Formula & Space group & Case & Theory & Result & expt. \\
\hline
Cs2TiCl6 & Fm-3m & - & GLLB-SC & calculated smallest direct gap 4.003 eV & - \\
ordered Mg$_{0.5}$Zn$_{0.5}$O & P4/mmm & under biaxial strain of +0.8% in the (110) plane & PBEsol & lattice constant a 3.005 Å; lattice constant c 4.272 Å; density 5.240 g/cm³; mean distance to the nearest neighbour 2.109 Å; shortest distance from Mg to its first shell of neighbours 2.109 Å; longest distance from Mg to its first shell of neighbours 2.140 Å & - \\
Al$_2$GaN$_3$ & I4/mmm & - & r2SCAN & calculated smallest direct gap 4.203 eV & Al2GaN3 (alloy, P63mc): band gap 4.87 eV (film, optical transmittance and reflectance) \\
KZnP & P6$_3$/mmc & - & PBEsol+D3 & energy of formation -0.46 eV per atom & - \\
anatase titanium dioxide & I4$_1$/amd & P = 5 GPa & PBEsol & mean electron mass 0.54 electron masses & TiO2 (anatase, I41/amd) at ambient pressure: electron mass 1 m_e (approximate) \\
ordered Sc$_{0.5}$Al$_{0.5}$N & P3m1 & in the GaAlN$_2$ lattice & PBEsol & hole mass (harmonic mean over directions) 1.838 m_e & - \\
ZrTaC$_2$ & P4/mmm & - & PET-OMAD-S (machine-learned potential) & shear modulus (Hill average) 161.5 GPa; Young's modulus (Hill average) 401.8 GPa; elastic constant C11 459.4 GPa; elastic constant C12 220.3 GPa; elastic constant C13 97.61 GPa; elastic constant C33 604.1 GPa & - \\
NaSrP & P$\bar{6}$2m & - & HSE06@PBE & calculated band gap 2.15 eV & - \\
titanium nitride & - & - & r2SCAN & volume 9.5 Å³ per atom & volume 9.51 Å³/atom (diffraction) \\
Ba$_4$Se$_3$O & Pm$\bar{3}$m & - & PBEsol & bulk modulus 44 GPa & - \\
xenotime yttrium phosphate & I4$_1$/amd & - & HSE06 & calculated smallest direct gap 8.056 eV & optical gap 8.55 eV (powder, 7 K, exciton peak in VUV luminescence excitation spectrum) \\
Be2C & Fm-3m & +3% biaxial strain in the (001) plane & PBEsol & energy relative to the unstrained cell 21.08 meV/atom; mean in-plane stress, positive in tension 15.94 GPa & - \\